{"compound": "PbSnO2", "space_group": "Pmma", "method": "r2SCAN+rVV10", "formation energy from the elements [eV per atom]": -1.4}
{"compound": "TiSn2SiO8", "space_group": "P3m1", "method": "DFT-r2SCAN", "formation energy from the elements [eV per atom]": -2.2}
{"compound": "AlGa2N3", "space_group": "Imm2", "method": "DFT-r2SCAN", "formation energy from the elements [eV per atom]": -1.0}
{"compound": "monoclinic zinc tungstate", "method": "DFT-PBEsol", "formation energy from the elements [eV per atom]": -2.0, "experiment": "formation enthalpy = -1273.8 kJ/mol (monoclinic, 298 K)"}
{"compound": "AlInGa4N6", "space_group": "Cmm2", "method": "PET-OMat-S (machine-learned potential)", "remark": "doubtful: it includes the strain energy of another functional's geometry", "formation energy from the elements [eV per atom]": -0.2}
{"compound": "HfZrN2", "space_group": "C2/m", "method": "DFT-r2SCAN", "formation energy from the elements [eV per atom]": -1.9}
{"compound": "Hf6TaC7", "space_group": "C2/m", "method": "DFT-PBEsol", "remark": "doubtful: it includes the strain energy of another functional's geometry", "formation energy from the elements [eV per atom]": -1.0}
{"compound": "L12 NbZn3", "space_group": "Pm-3m", "method": "DFT-r2SCAN", "remark": "doubtful: it includes the strain energy of another functional's geometry", "formation energy from the elements [eV per atom]": -0.2}
{"compound": "aluminium chloride (AlCl3)", "space_group": "C2/m", "method": "PBE+D4", "remark": "doubtful: it includes the strain energy of another functional's geometry", "formation energy from the elements [eV per atom]": -1.7, "experiment": "formation enthalpy = -704.3 kJ/mol, or -1.825 eV/atom (298.15 K, evaluated thermochemical table)"}
{"compound": "Si3CGe2", "space_group": "P3m1", "method": "DFT-PBEsol", "formation energy from the elements [eV per atom]": 0.3}
{"compound": "fluorite-type strontium chloride", "space_group": "Fm-3m", "method": "DFT-PBE", "formation energy from the elements [eV per atom]": -2.7, "experiment": "formation enthalpy = -829.4 kJ/mol"}
{"compound": "MoWCr2Si8", "space_group": "P-1", "method": "DFT-PBE", "remark": "doubtful: it includes the strain energy of another functional's geometry", "formation energy from the elements [eV per atom]": -0.3}
{"compound": "HfTi3O8", "space_group": "Cmmm", "method": "WC", "formation energy from the elements [eV per atom]": -3.4}
{"compound": "AlGa3Te2SeS", "space_group": "P3m1", "method": "PET-OMAD-S+D3(BJ) (machine-learned potential)", "formation energy from the elements [eV per atom]": -0.4}
{"compound": "beta-germanium nitride", "method": "DFT-PBE", "remark": "doubtful: it includes the strain energy of another functional's geometry", "formation energy from the elements [eV per atom]": 0.1, "experiment": "Ge3N4 (phase not stated): formation enthalpy = -15.1 kcal/mol, or -0.0935 eV/atom (298 K)"}
{"compound": "VSiC2", "space_group": "P3m1", "method": "MACE-MPA-0 (machine-learned potential)", "formation energy from the elements [eV per atom]": -0.1}
{"compound": "magnesium phosphide (Mg3P2)", "space_group": "P-3m1", "method": "LAK", "remark": "doubtful: it includes the strain energy of another functional's geometry", "formation energy from the elements [eV per atom]": -0.7, "experiment": "Mg3P2 (Ia-3): formation enthalpy = -464.42 kJ/mol (298 K)"}
{"compound": "Ni3Cu3Al2", "space_group": "R-3m", "method": "MACE-MPA-0 (machine-learned potential)", "formation energy from the elements [eV per atom]": -0.3}
{"compound": "ordered Ge0.8Si0.2", "space_group": "Imm2", "method": "PET-MAD-S 1.6 (machine-learned potential)", "formation energy from the elements [eV per atom]": 0.0}
{"compound": "Al5PAs3Sb", "space_group": "R3m", "method": "DFT (LDA)", "remark": "doubtful: it includes the strain energy of another functional's geometry", "formation energy from the elements [eV per atom]": -0.4}
{"compound": "Pt2CoNiCu4Al8", "space_group": "Fmm2", "method": "revPBE", "formation energy from the elements [eV per atom]": -0.5}
{"compound": "YLu3O6", "space_group": "R3", "method": "MACE-MPA-0+D3(BJ) (machine-learned potential)", "formation energy from the elements [eV per atom]": -3.9}
{"compound": "GeCSi6", "space_group": "Pm", "method": "DFT-PBE", "remark": "doubtful: it includes the strain energy of another functional's geometry", "formation energy from the elements [eV per atom]": 0.2}
{"compound": "FeCoSi2", "space_group": "P2_1", "method": "DFT-PBEsol", "formation energy from the elements [eV per atom]": -0.7}
{"compound": "Fe2Co2PtNi7", "space_group": "Pmm2", "method": "AM05", "remark": "doubtful: it includes the strain energy of another functional's geometry", "formation energy from the elements [eV per atom]": -0.1}
{"compound": "rhodium ditelluride (RhTe2)", "space_group": "Pnnm", "method": "AM05", "remark": "doubtful: it includes the strain energy of another functional's geometry", "formation energy from the elements [eV per atom]": -0.4}
{"compound": "ordered Sb2Se1.5Te1.5", "space_group": "Pmn2_1", "system": "2D slab, 1 layer", "method": "PET-MAD-S 1.6+D3(BJ) (machine-learned potential)", "formation energy from the elements [eV per atom]": -0.1}
{"compound": "Bi3SbTe6", "space_group": "Pm", "method": "PET-MAD-S 1.6+D3(BJ) (machine-learned potential)", "formation energy from the elements [eV per atom]": -0.3}
{"compound": "ferroelectric LiTaO3", "space_group": "R3c", "method": "RPBE", "remark": "doubtful: it includes the strain energy of another functional's geometry", "formation energy from the elements [eV per atom]": -2.6, "experiment": "formation enthalpy = -1416 kJ/mol (rhombohedral, powder, 298 K, oxide melt solution calorimetry with thermochemical cycle)"}
{"compound": "Hf3Si3N8", "space_group": "P-6", "method": "DFT-PBEsol", "remark": "doubtful: it includes the strain energy of another functional's geometry", "formation energy from the elements [eV per atom]": -1.4}
{"compound": "Hf2RuNi", "space_group": "P4/mmm", "method": "DFT-PBEsol", "formation energy from the elements [eV per atom]": -0.6}
{"compound": "TiNb2CN2", "space_group": "I4mm", "method": "MACE-MPA-0 (machine-learned potential)", "formation energy from the elements [eV per atom]": -1.1}